Within GGA-PBE, CsK3Cl4 (Pm-3m) is found to have a polycrystalline shear wave velocity of 1.874 km s⁻¹ and a Debye temperature from elastic constants of 187.8 K.
Within LDA, the (11-20) surface of NaLaO2 (R-3m) (5.4 Å film) is found to have a surface energy σ of 1.4 J/m².
Within PET-OMAD-S (machine-learned potential), a (11-20)-oriented TaPbSe2 surface (P-6m2) (d_slab = 5.2 Å) is found to have a surface energy σ of 0.9 J/m².
A 2D form of LiSbSe2 (P4/nmm) (layer number N = 1) was studied in r2SCAN+D3(BJ) (remark: doubtful), where its work function equals 4.5 eV.
a (110)-oriented barium tungsten oxide surface (I4_1/amd) (d_slab = 5.7 Å) was studied in r²SCAN, where its ionization energy equals 7.3 eV.
Within GGA-PBE, cubic aluminium nitride (F-43m) is found to have an average high-frequency dielectric constant of 4.617, an isotropically averaged refractive index n(λ → ∞) of 2.149 and an optical anisotropy Δn (n_e − n_o) of 0.000. In the lab, it shows an electronic permittivity of 4.2 (zinc blende). In the lab, AlN (phase not stated) shows a refractive index of 2.2 (visible light).
Within GGA-PBEsol, a neutral O-site vacancy (V_O) in InLiO (P4/mmm) (-1.5% biaxial strain in the (001) plane of the ordered structure, 24-atom supercell) is found to have an average outward breathing displacement of the defect's nearest neighbours of 0.155 Å and a largest displacement magnitude among host-lattice atoms of 0.186 Å.
Within GGA-PBE, a (11-20)-oriented InGaNAs surface (R3m) (d_slab = 7.4 Å) is found to have a surface energy σ of -0.1 J/m².
Within GGA-PBE, a 2D form of MoSSe (remark: doubtful) is found to have a conduction band minimum below the vacuum level of 3.7 eV.
Within MS2, a sheet of PdPtSTe (R3m) (3 layers) (remark: doubtful) is found to have a work function of 5.7 eV.
Within GGA-PBEsol, a 2D form of Hf2Se3S (Cm) (3-layer) is found to have a theoretical band gap E_g of 0.3 eV. When bulk Hf2Se3S (alloy, P-3m1) is measured, the band gap is 1.35 eV (300 K, optical absorption edge).
Within AM05, a (11-20)-oriented CuPt-ordered InGaSb2 surface (d_slab = 9.1 Å) (remark: doubtful: it includes the strain energy of another functional's geometry) is found to have a surface energy σ of 0.4 J/m².
A neutral Se-site vacancy (V_Se) (next to 2 Bi and 4 Sb) in a sheet of Bi3Sb3Se4Te5 (30 atoms per supercell) was studied in GGA-PBE (remark: doubtful), where its work function equals 4.3 eV.
a (10-10)-oriented NiAs-type SnCu surface (d_slab = 10.9 Å) was studied in LDA (remark: doubtful), where its D(E) averaged from about 0.2 eV below to about 0.2 eV above E_F equals 0.456 states/eV per atom.
A sheet of PbGeS2 was studied in GGA-PBE, where its ionization energy equals 4.5 eV.
Fe (Fm-3m) was studied in MACE-MPA-0 (machine-learned potential), where its volume equals 10 Å³ per atom. In experiments on Fe (Im-3m), the volume is 11.77 Å³/atom (300 K, diffraction).
Within rev-vdW-DF2, W2MoS4Se2 (Cm) is found to have a volume of 19 Å³ per atom.
Hf5N5SO (Cm) was studied in SevenNet-l3i5 (machine-learned potential), where its arithmetic mean of the Voigt and Reuss shear moduli equals 63.02 GPa, its Hill Young's modulus E_H equals 167.5 GPa, its maximum zone-centre vibrational frequency of the computational cell equals 661.2 cm-1, its formation energy referenced to the C2/m phases of Hf5N5O2 and Hf5N5S2 equals 29.94 meV atom⁻¹, its Poisson's ratio (Voigt–Reuss–Hill average) equals 0.329 and its longitudinal wave velocity of the polycrystalline aggregate equals 4.819 km s⁻¹.
AgCu2Sn (Cmcm) was studied in LDA (remark: doubtful: it includes the strain energy of another functional's geometry), where its ΔH_f equals 0.1 eV atom⁻¹.
a (11-20)-oriented InGaSbAs surface (R3m) (d_slab = 8.6 Å) was studied in GGA-PBEsol, where its ionization energy equals 4.7 eV.
Within GGA-PBE, a (010)-oriented In2GaAlAs4 surface (Cm) (d_slab = 6.3 Å) is found to have a conduction band minimum below the vacuum level of 4.6 eV.
Within r²SCAN, a (11-20)-oriented InAlPAs surface (R3m) (d_slab = 4.1 Å) is found to have an ionization energy of 5.8 eV.
Within GGA-PBE, Fe2AlGaF10 (C2/m) is found to have an average nearest-neighbor distance around Al (CN = 6) of 1.823 Å.
HfZrTiN3 (Imm2) was studied in GGA-PBEsol, where its volume equals 11 Å³ per atom.
A (110) film of NiAl (about 8 Å thick) was studied in LDA, where its work function equals 4.9 eV.
RbAlHf2SO5 (Pmmm) was studied in LDA (remark: doubtful), where its directionally averaged hole effective mass (harmonic mean) equals 1.837 m_0.
Within mBJ, an Al substitutional on Si (Al_Si) in willemite-II trisilicon tetranitride (16.7% Al substitution) (remark: doubtful) is found to have a total spin magnetic moment of the cell of 1 μB.
Within PET-OMAD-S (machine-learned potential), a neutral N-on-Zn antisite (N_Zn) in Mg3ZnN (R-3m) (40-atom cell, μ_i = μ_i(pure element)) is found to have a formation enthalpy of -0.4 eV.
Within GGA-PBEsol, a (101)-oriented RhPb2 surface (I4/mcm) (d_slab = 11.0 Å) is found to have a work function of 4.1 eV.
The (010) surface of HfSnS4 (Pc) (6.3 Å film) was studied in GGA-PBEsol, where its average nearest-neighbor distance ⟨d_NN⟩ equals 2.447 Å, its distance between the top and bottom atomic planes of the slab equals 5.562 Å and its shortest interatomic distance d_min equals 2.415 Å.
The (11-20) surface of ScAuGe (P63mc) (8.7 Å film) was studied in GGA-PBE, where its ionization energy equals 4.1 eV.
Within GGA-PBEsol, the (100) surface of MgHg2 (I4/mmm) (9.8 Å film) (remark: doubtful) is found to have a D(E) averaged from about 0.2 eV below to about 0.2 eV above E_F of 0.435 states/eV per atom.